First-principles data

We ran HSE06 on InAlSeTe (space group No. 156) and found that its calculated largest eigenvalue gap in the neighborhood of the Fermi level is 1.079 eV and its calculated energy of the lowest unoccupied state relative to the highest occupied state is 1.079 eV.
We ran PBE on Co4NiCu (space group No. 8) and found that its total magnetic moment per atom is 1.19 μB per atom.
We ran PET-OMat-S (machine-learned potential) on TiNiGe2 (space group No. 31) and found that its V/N is 15.0 Å³ per atom.
Experiment gives AgP2BiSe6 (R-3) a volume of 25.30 Å³/atom (293 K, diffraction). When AgP2BiSe6 (space group No. 148) is calculated with r2SCAN+D3(BJ), the V/N is 25.6 Å³ per atom.
When a neutral vacancy on the Ta sublattice in TaW2 (space group No. 69) (-1.2% equibiaxial strain in (001) ∥ cubic {110}, supercell size: 36 atoms, μ at the Ta-rich limit) is calculated with SevenNet-l3i5 (machine-learned potential), the formation enthalpy is 3.16 eV.
We ran PBEsol on matlockite-type BaFI(100) surface (film thickness 4.6 Å) and found that its calculated smallest valence-to-conduction band gap at the same k-point is 4.148 eV.
We ran PBEsol on Al5P3Sb2(100) surface (space group No. 119) (film thickness 4.1 Å) and found that its ionisation energy is 4.97 eV.
We ran rSCAN on SnSi2 (space group No. 156) and found that its density of states N(E) averaged over approximately EF ± 0.4 eV is 0.074 states/eV per atom.
When Ti4CN3 (space group No. 166) is calculated with r²SCAN, the formation energy is -1.76 eV/atom.
When GaAlAsSb (space group No. 156) is calculated with PET-OMat-S (machine-learned potential), the formation energy is -0.25 eV/atom.
In experiments on Sn (I41/amd), the work function is 4.4 eV ((100) face). When bct tin(100) surface (space group No. 139) (film thickness 11.9 Å) is calculated with PBEsol, the work function is 4.23 eV.
When beta-silicon carbide(110) surface (4.6 Å thick hydrogen-passivated film) is calculated with LDA, the electron affinity (EA) is 2.84 eV.
When SrSi6 (space group No. 63) is calculated with PW91, the density of states N(E) averaged over approximately EF ± 0.4 eV is 0.281 states/eV per atom.
We ran HSEsol on neutral interstitial Hf in HfZr2TiO8 (space group No. 82) (24 atoms per supercell) and found that its calculated largest eigenvalue gap in the neighborhood of the Fermi level is 3.094 eV and its calculated energy of the lowest unoccupied state relative to the highest occupied state is 0.361 eV.
We ran PBE on Mg3ZnO4 (space group No. 123) (+1.6% biaxial strain in the (001) plane) and found that its lattice constant a is 4.341 Å and its cell length c is 4.225 Å.
When FePdSi4(11-20) surface (space group No. 166) (film thickness 7.5 Å) is calculated with PBEsol, the density of states N(E) averaged over approximately EF ± 0.2 eV is 0.546 states/eV per atom.
When L10 CoPt(110) surface (space group No. 123) (film thickness 9.4 Å) is calculated with PBEsol, the surface energy per unit area is 2.59 J m⁻².
When a neutral Ge antisite on the Si site (site 3 of 3) in Ge7Si3 (space group No. 160) (40 atoms per supercell) is calculated with PBE, the average nearest-neighbor outward relaxation at the defect site is 0.039 Å and the displacement d_max of the most displaced host atom is 0.047 Å.
We ran PBEsol on TiHfZrNbO8 (space group No. 47) (remark: doubtful) and found that its density of states N(E) averaged over approximately EF ± 0.4 eV is 0.297 states/eV per atom and its spin polarisation in the vicinity of the Fermi level is 23.75 %.
When a neutral Ge antisite on the Si site in Si4GeC3 (space group No. 215) (32 atoms per supercell) is calculated with PBEsol, the density of states N(E) averaged over approximately EF ± 0.4 eV is 0.120 states/eV per atom.
We ran PBEsol on NbReGe4(100) surface (space group No. 12) (film thickness 12.4 Å) and found that its density of states N(E) averaged over approximately EF ± 0.2 eV is 0.663 states/eV per atom.
When Ga2Al6SiN7 (space group Pm) (far pair) is calculated with PBE (remark: doubtful: it includes the strain energy of another functional's geometry), the E_int of the pair (< 0 for attraction) is -0.973 eV.
When YInN2 (space group No. 141) is calculated with MACE-MPA-0 (machine-learned potential), the V/N is 13.9 Å³ per atom.
We ran r²SCAN on a neutral vacancy on the Zn sublattice (site 2 of 2) in Zn3SiGe2N6 (space group No. 12) (36 atoms per supercell) and found that its average nearest-neighbor outward relaxation at the defect site is 0.075 Å and its displacement d_max of the most displaced host atom is 0.112 Å.
When a (010)-oriented film of CdHg2Te3 (around 14 Å thick, {110} surface in the parent cubic setting, substitutional Se on the outermost Te sites) is calculated with RPBE, the ionisation energy is 5.09 eV.
When S-phase MgCuAl2(001) surface (film thickness 14.1 Å) is calculated with PBEsol, the mean distance to the closest neighbouring atom is 2.531 Å, the z_max − z_min of the slab's atomic positions is 13.34 Å and the smallest interatomic separation is 2.474 Å.
When Li3AlGa2O6 (space group No. 12) is calculated with PBEsol, the average distance from Ga to its 6 nearest neighbors is 2.028 Å and the average distance from Al to its 6 nearest neighbors is 1.972 Å.
When the (001) surface of rock-salt SnTe (space group Fm-3m) (12.6 Å film) is calculated with LDA, the ionisation energy is 4.31 eV.
We ran LDA on TiCoSi(100) surface (space group No. 62) (film thickness 6.1 Å) and found that its calculated E_gap is 0.00 eV.
We ran LDA on the (001) surface of diamond-cubic Ge (space group Fd-3m) (10.0 Å film, hydrogen-capped) and found that its ionisation energy is 4.49 eV.
When PdCuSn2 (space group No. 58) is calculated with PBEsol, the density of states N(E) averaged over approximately EF ± 0.2 eV is 0.345 states/eV per atom.
When a nanosheet of SnGeSSe (space group No. 26) (1-layer) is calculated with GLLB-SC, the CBM effective mass is 0.55 m0.